First-principles data

Q: What does r2SCAN give for Y4Ga5Ge2 [P2/m] (remark: metallic, and in good metals electrons carry most of the heat)?
A: The ratio of bulk modulus to shear modulus is 1.86, the longitudinal speed of sound is 4.72 km/s, the shear-wave speed cs is 2.64 km/s, the average sound velocity is 2.94 km/s, the characteristic Debye temperature Θ is 315 K and the lower limit of lattice thermal conductivity is 0.72 W m⁻¹ K⁻¹.

Task: estimate the HSE06 result for C12H10CoN2O6 [C2/c].
Answer: calculated minimum direct band gap 3.32 eV

Task: estimate the r2SCAN result for NpIn3Na4S8 [R-3m].
Answer: atomic volume 21.9 Å^3/atom

Q: What does r2SCAN give for MoAlSbO6 [P-31c]?
A: The modulus of rigidity is 109 GPa, the E is 282 GPa, the Poisson's ratio is 0.29, the mass density is 5.97 g cm⁻³, the inverse volume compressibility is 226 GPa and the elastic anisotropy (universal index) is 0.15.

Q: What does HSE06 give for Zn3MgTe4 [I-42m]?
A: The calculated bandgap energy is 2.46 eV.
Experimentally, Zn3MgTe4 (alloy, F-43m) has a band gap of 2.4 eV (UV-vis-NIR transmittance).

Task: estimate the r2SCAN result for Ga5Zn2Hf [C2/m].
Answer: plasma frequency 5.80 eV, rms electron group velocity at EF 8.32 ×10⁵ m/s, product of electrical resistivity ρ and carrier mean free path λ 13.7 ×10⁻¹⁶ Ω m², lowest plasma frequency ωp 4.40 eV, largest principal value of ωp 6.65 eV and product of resistivity and electron mean free path along the most favourable axis 10.6 ×10⁻¹⁶ Ω m²

Task: estimate the r2SCAN+rVV10 result for K2Ca3Cl8 [C2/m].
Answer: formation enthalpy -2.65 eV atom⁻¹

Task: estimate the r2SCAN result for FeIrAs4 [P2/m].
Answer: Fe–As nearest-neighbor distance 2.33 Å and Ir–As nearest-neighbor distance 2.48 Å

Task: estimate the r2SCAN+rVV10 result for BiYbBr6 [R3].
Answer: Yb spin moment magnitude (with SOC) 0.72 μ_B

Task: estimate the r2SCAN result for Fe6GeB2 [Immm].
Answer: average volume of iron atoms by Bader partitioning 10.5 Å^3, average volume of germanium atoms by Bader partitioning 14.1 Å^3 and average volume of boron atoms by Bader partitioning 8.3 Å^3

Q: What does r2SCAN give for MnTaTi3 [C2/m]?
A: The single-crystal elastic constant C44 is 41.0 GPa, the single-crystal elastic constant C55 is 54.2 GPa, the single-crystal elastic constant C66 is 47.3 GPa, the single-crystal elastic constant C15 is 6.0 GPa, the single-crystal elastic constant C25 is 1.9 GPa and the single-crystal elastic constant C35 is -12.5 GPa.

Q: What does r2SCAN give for RuTa2Hf2 [I4/mmm]?
A: The incompressibility is 171 GPa.

Q: What does r2SCAN+rVV10 give for SnBa2SbSe5 [Cmc2_1]?
A: The main component Vzz of the EFG tensor at Sn is -8.63 ×10²¹ V/m², the electric field gradient asymmetry η at the tin nucleus is 0.90, the main component Vzz of the EFG tensor at Sb is 15.2 ×10²¹ V/m², the electric field gradient asymmetry η at the antimony nucleus is 0.78, the Sb quadrupolar coupling constant CQ (absolute value) is 199 MHz and the highest-frequency Sb NQR line is 54.6 MHz.

Q: What does r2SCAN give for InPtTi2 [P4/mmm]?
A: The In quadrupolar coupling constant CQ (absolute value) is 186 MHz and the highest-frequency In NQR line is 31.0 MHz.

Q: What does r2SCAN give for Ga5Pt11 [P2/m]?
A: The ⟨q_Bader⟩(Pt) is -0.44 e and the ⟨q_Bader⟩(Ga) is 0.96 e.

Q: What does r2SCAN give for ZnCo3Zr2 [R-3m]?
A: The unscreened Drude plasma frequency ħω_p is 3.49 eV, the smallest principal Drude plasma energy ħω_p is 3.39 eV, the lowest plasmon frequency is 15.94 eV, the −ε′/ε″ (633 nm) is 0.10, the solar-weighted absorptance of an optically thick sample is 39 % and the light transmittance τv of a 10 nm layer is 19 %.